Computed values

Q: What does TASK give for CdSSeZn (space group P3m1, #156)?
A: The calculated minimum direct band gap is 2.652 eV.
As measured, Cd0.5Zn0.5S0.5Se0.5 (wurtzite, P63mc) has a band gap of 2.43 eV (film, 300 K, optical transmission).

Task: estimate the vdW-DF2 result for NO<sub>5</sub>V (space group P4/nmm, #129).
Answer: calculated minimum direct band gap 1.397 eV

Task: estimate the HSE06 hybrid DFT result for GeSi3 (space group P3m1) (at 8 GPa).
Answer: calculated minimum direct band gap 1.619 eV

Q: What does r2SCANh give for CdMgSe<sub>2</sub> (space group P-4m2, #115)?
A: The calculated minimum direct band gap is 2.588 eV.

Q: What does DD-r2SCANH give for BiInO<sub>6</sub>SbY (space group R3, #146) (at 2 GPa)?
A: The calculated minimum direct band gap is 4.863 eV.

Task: estimate the DD-RSH-CAM result for AlB<sub>2</sub>N<sub>4</sub>Sc (space group Pm, #6).
Answer: calculated minimum direct band gap 4.211 eV

Q: What does HSE06+D3 give for Br<sub>2</sub>HY (space group P6<sub>3</sub>/mmc, #194)?
A: The calculated minimum direct band gap is 4.764 eV.

Q: What does DFT (PBEsol) give for ZrSi2C3 (space group Imm2) (+3% uniaxial strain along [010])?
A: The calculated minimum direct band gap is 0.192 eV.

Q: What does HSE06 hybrid DFT give for In4AlPAs4 (space group Imm2) (+1% uniaxial strain along [100])?
A: The calculated minimum direct band gap is 0.917 eV, the energy difference ΔE with respect to the unstrained lattice is 0.738 meV atom⁻¹ and the uniaxial stress (tension positive) is 0.884 GPa.

Q: What does RS-DDH give for MgSc2SeSTe2 (space group P1) (on the lattice of MgIn2SeSTe2)?
A: The calculated minimum direct band gap is 2.720 eV.

Task: estimate the mBJ result for LiSrP (space group P-6m2) (+1.2% biaxial strain in the (11-20) plane).
Answer: calculated minimum direct band gap 1.875 eV

Q: What does HSE06 hybrid DFT give for BaFGeSc (space group P4/nmm, #129) ((110) plane strained biaxially by +1%)?
A: The calculated minimum direct band gap is 1.409 eV.

Q: What does HSE06 hybrid DFT give for Ba2AuSb (space group Fm-3m)?
A: The calculated minimum direct band gap is 1.395 eV.

Q: What does B3PW91 give for AlN (space group P4<sub>2</sub>/mnm, #136) ((110) plane strained biaxially by -1%)?
A: The calculated minimum direct band gap is 5.731 eV.
Experimentally, AlN (F-43m) has a smallest direct gap of 5.93 eV (film, spectroscopic ellipsometry).

Q: What does r2SCAN+D3(BJ) give for AlAs<sub>4</sub>Ga<sub>2</sub>In (space group Pmm2, #25) ((001)-plane biaxial strain: +1.6%, cell clamped out of plane)?
A: The calculated minimum direct band gap is 0.852 eV.

Task: estimate the WC result for sphalerite TeZn ((111) plane strained biaxially by +1.5%).
Answer: calculated minimum direct band gap 0.912 eV
As measured, unstrained TeZn (F-43m) has a band gap of 2.26 eV.

Q: What does HSE06 hybrid DFT give for BBe<sub>2</sub>F<sub>2</sub>FrO<sub>3</sub> (space group R32, #155) ((0001)-plane biaxial strain: +2%, cell clamped out of plane)?
A: The calculated minimum direct band gap is 7.226 eV.

Q: What does r2SCANh give for BCs<sub>2</sub>KP<sub>2</sub> (space group I4/mmm, #139)?
A: The calculated minimum direct band gap is 1.793 eV.

Q: What does PBEsol+D3(BJ) give for Al<sub>3</sub>As<sub>3</sub>GaP (space group Pmm2, #25)?
A: The calculated minimum direct band gap is 1.326 eV.

Q: What does LDA (VWN) give for Al<sub>2</sub>CaS<sub>4</sub> (space group P-42m, #111)?
A: The calculated minimum direct band gap is 2.559 eV.
Experiment gives Al2CaS4 (Fddd) a band gap of 4.83 eV (single crystal, 13 K, optical absorption).

Task: estimate the HSE12 result for AgOTe (space group P1, #1).
Answer: calculated minimum direct band gap 2.313 eV

Task: estimate the RS-DDH result for BeBrCl<sub>3</sub>Cu<sub>2</sub> (space group Cm, #8).
Answer: calculated minimum direct band gap 4.896 eV

Task: estimate the HSE06 hybrid DFT result for ILaO<sub>4</sub>Sb<sub>2</sub> (space group P4/mmm, #123).
Answer: calculated minimum direct band gap 1.841 eV

Q: What does HSE12s+SOC give for In3AlS6 (space group R3)?
A: The calculated minimum direct band gap is 2.297 eV and the direction-averaged hole mass m<sub>h</sub> (harmonic mean) is 0.654 m0.